DFT results

When MgZn3S4 [P-43m] is calculated with GW (G0W0@HSE06), the calculated smallest direct gap is 4.142 eV. When Zn0.75Mg0.25S (alloy, P63mc) is measured, the band gap is 3.95 eV (film, 300 K, optical transmission).
We ran DFT-LDA on Sn₂CaSe₃ [Immm] (+1.5% shear deformation between [001] and [010]) and found that its energy relative to the unstrained cell is 0.350 meV/atom and its shear stress is 0.291 GPa.
We ran SevenNet-0 (machine-learned potential) on Ni₅Ta [F4̄3m] and found that its lowest optical phonon at the zone centre (negative if imaginary) is -54.50 cm⁻¹.
We ran PBEsol0 on Ge3N4 [P31c] (+1.2% uniaxial strain along [11-20]) and found that its calculated band gap is 4.42 eV.